Computed values

At the DFT-PBEsol level, Sr₂RhCdN (P4/mmm) (uniaxial strain ε = -1% along [001]) shows a DOS within ~0.2 eV of E_F of 0.395 states/eV per atom, a strain energy of 1.858 meV per atom and a σ_uniaxial (tensile > 0) of -2.480 GPa.

According to DFT-r2SCAN, Heusler FeCo₂Ga (6 GPa) has a total magnetic moment per atom of 1.27 μB/atom. Experiment gives FeCo2Ga (Fm-3m) at ambient pressure a saturation moment per atom of 1.292 μB.